MoW₂Se₉ (Cmmm, No. 65); PBEsol; volume: 31.8 Å³ per atom
Cu (Fm-3m); PBE+SOC; volume: 11.8 Å³ per atom; vs measured: volume 11.58 Å³/atom (diffraction)
CdHgS2 (Pmn21); MACE-MPA-0+D3(BJ) (machine-learned potential); volume: 25.7 Å³ per atom
BiP (P-6m2); PBE+D3(BJ); volume: 24.1 Å³ per atom
C (Fmmm), +2% uniaxial strain along [100]; rev-vdW-DF2; volume: 8.9 Å³ per atom; vs measured: unstrained C (Fmmm): volume 8.74 Å³/atom (diffraction)
TaAlCa₂O₆ (I4/m, No. 87), -1% uniaxial strain along [100]; LDA; volume: 10.7 Å³ per atom
ordered In₀.₅Ga₀.₅N (P3m1, No. 156), -1.2% uniaxial strain along [0001]; GFN1-xTB (tight binding); volume: 14.9 Å³ per atom
Sb4S3Se3 (P21/m), +0.5% biaxial strain in the (001) plane; PBE+D3(BJ); volume: 25.1 Å³ per atom
RbTe2O6 (Fd-3m); r²SCAN; volume: 15.6 Å³ per atom
Mg4SiGe (P4/mmm), -3% uniaxial strain along [100]; PBE; volume: 21.3 Å³ per atom
CsCl-type RuSc; PBEsol; volume: 15.9 Å³ per atom; vs measured: volume 16.43 Å³/atom (diffraction)
ScTaS2 (P-3m1), +1.5% biaxial strain in the (11-20) plane; SevenNet-l3i5 (machine-learned potential); volume: 16.7 Å³ per atom
rock-salt hafnium(III) nitride (Fm-3m, No. 225); r²SCAN; volume: 11.5 Å³ per atom; vs measured: volume 11.53 Å³/atom (diffraction)
AlPtCoTi (Pmmm, No. 47); revPBE; volume: 14.4 Å³ per atom
monoclinic zirconium(IV) oxide (P2₁/c, No. 14); PBE+rVV10L; volume: 11.9 Å³ per atom; vs measured: volume 11.72 Å³/atom (diffraction)
ScSbSe₂Te (R3m, No. 160), +1.6% biaxial strain in the (0001) plane; PBE+D3(BJ); volume: 26.9 Å³ per atom
ordered ZnZr₀.₅Ti₀.₅O₃ (C2/m, No. 12); rigid-ion Morse (force field); volume: 12.4 Å³ per atom
VSrAs₂ (P2₁/c, No. 14); r²SCAN; volume: 27.5 Å³ per atom
Ag₂Co (Fm-3m, No. 225); PBEsol; volume: 17.2 Å³ per atom
Fe5Co6Pt2Ni (P4mm); PBEsol; volume: 11.5 Å³ per atom
Sn₂CuAu (P-6m2, No. 187); PBEsol; volume: 20.4 Å³ per atom
Al₂InScAs₄ (P4/mmm, No. 123); r²SCAN; volume: 20.2 Å³ per atom
ZnGeTe₂ (P4/mmm, No. 123); PBE; volume: 25.5 Å³ per atom
MnNi6Al (P4/mmm); PBEsol; volume: 10.8 Å³ per atom